polar orthorhombic (Pca21) ZrO2 with N on 3.12% of the anion sites and compensating vacancies on 1.56% of the O sites, stress-free, Zr32O61N2 cell; GGA-PBEsol (remark: not checked against measurements); a lattice parameter: 5.252 Å; unit-cell parameter b: 5.054 Å; lattice constant c: 5.089 Å
wurtzite-type Al₀.₆₇Sc₀.₃₃N with boron substituted on 12.5% of the cation sites, stress-free, one quasi-random Al26Sc16B6N48 cell; r²SCAN (remark: not checked against measurements); a lattice parameter: 3.241 Å; lattice constant c: 4.913 Å
rutile TiO2, (111) film strained 50% of the way to the lattice of RuO2, space group C2/m, the ideal rutile cell's axes a ≤ b; r2SCAN+rVV10 (remark: not checked against measurements; its symmetry isn't settled); unit cell parameter a: 4.557 Å; b lattice parameter: 4.557 Å; lattice parameter c: 2.966 Å; unit-cell volume per formula unit (V/Z): 30.80 Å^3; maximum angular distortion of the unit cell from 90°: 0.8 degrees
coherent, periodic multilayer of rock-salt-type MgO and BeO with layers parallel to (110), 1 and 1 cation planes in turn, stress-free, space group P21, pseudocubic axes a ≤ b; GGA-PBEsol (remark: not checked against measurements; the rock-salt cell is probably only metastable); unit cell parameter a: 4.231 Å; b lattice parameter: 4.264 Å; lattice parameter c: 4.071 Å; unit-cell volume per formula unit (V/Z): 18.35 Å^3; maximum angular distortion of the unit cell from 90°: 2.3 degrees
wz-AlN:Ca,Ti with 8.33% Ca and 8.33% Ti as percentages of all cation sites, (0001) film at +2% biaxial strain, one quasi-random Al40Ca4Ti4N48 cell; DFT-LDA (remark: not checked against measurements); a lattice parameter: 3.225 Å; lattice constant c: 4.884 Å
coherent, periodic multilayer of rock-salt-type MgO and BeO with layers parallel to (110), 3 and 1 cation planes in turn, stress-free, space group Pm, pseudocubic axes a ≤ b; DFT-LDA (remark: not checked against measurements); unit cell parameter a: 4.091 Å; b lattice parameter: 4.091 Å; lattice parameter c: 4.206 Å; unit-cell volume per formula unit (V/Z): 17.58 Å^3; maximum angular distortion of the unit cell from 90°: 1.5 degrees
Ti-site-substituted SrTiO₃ in the perovskite structure (1 Zr per 4 f.u.), (001) film at 0% biaxial strain, space group P1, pseudocubic axes a ≤ b; GGA-PBEsol (remark: not checked against measurements; for one orientation of the dopants); unit cell parameter a: 3.947 Å; b lattice parameter: 3.947 Å; lattice parameter c: 3.968 Å; unit-cell volume per formula unit (V/Z): 61.82 Å^3; mean bridging-anion bond angle between neighbouring octahedra: 165.3 degrees; maximum angular distortion of the unit cell from 90°: 0.1 degrees
rock salt Al0.75Sc0.25N with Ga on 33.3% of the cation sites, stress-free, one quasi-random Al20Ga16Sc12N48 cell; GGA-PBEsol; a lattice parameter: 4.226 Å
wurtzite Al₀.₇₅Sc₀.₂₅N doped with Hf (6.25% of cation sites), charge-compensated by cation vacancies (2.08% of cation sites), (0001) film at -1% biaxial strain, one quasi-random Al32Sc12Hf3N48 cell; DFT-LDA (remark: not checked against measurements); a lattice parameter: 3.226 Å; lattice constant c: 4.914 Å
Hf₀.₅Zr₀.₅O₂:La (Pca2₁, 12.5% cation-site substitution, 3.12% of O sites vacant for charge balance), (111) film at 0% biaxial strain, one quasi-random Hf14Zr14La4O62 cell; r2SCAN+rVV10 (remark: not checked against measurements); a lattice parameter: 5.274 Å; unit-cell parameter b: 5.125 Å; lattice constant c: 5.171 Å
zinc blende AlN with Ca on 16.7% of the cation sites and Zr on 16.7% of the cation sites, stress-free, one quasi-random Al32Ca8Zr8N48 cell; r2SCAN+rVV10 (remark: not checked against measurements); a lattice parameter: 4.605 Å
wurtzite Al0.75Sc0.25N with Y on 8.33% of the cation sites, (0001) film at -2% biaxial strain, one quasi-random Al32Sc12Y4N48 cell; DFT-LDA (remark: not checked against measurements); a lattice parameter: 3.200 Å; lattice constant c: 5.084 Å
Sc5 Sn3 (P6₃/mcm); r²SCAN; unit-cell parameter a: 8.425 Å; lattice parameter c: 6.096 Å [measured: a = 8.35, c = 6.055 Å (diffraction)]
wurtzite-type AlN with boron substituted on 16.7% of the cation sites, (0001) film at +2% biaxial strain, one quasi-random Al40B8N48 cell; r²SCAN (remark: not checked against measurements); a lattice parameter: 3.082 Å; lattice constant c: 4.790 Å
(Al, H) co-doped rutile TiO₂ (1 Ti-site Al and 1 interstitial H in 8 f.u.), lowest arrangement found, (110) film at 0% biaxial strain, space group P1, the ideal rutile cell's axes a ≤ b; r2SCAN+rVV10 (remark: not checked against measurements); unit cell parameter a: 4.521 Å; b lattice parameter: 4.637 Å; lattice parameter c: 2.942 Å; unit-cell volume per formula unit (V/Z): 30.84 Å^3; maximum angular distortion of the unit cell from 90°: 0.8 degrees
h-BN-like ZnO with 33.3% Cd substitution on the cation sublattice, layers constrained to be planar, stress-free, one quasi-random Zn32Cd16O48 cell; DFT-LDA (remark: not checked against measurements); a lattice parameter: 3.504 Å; lattice constant c: 4.544 Å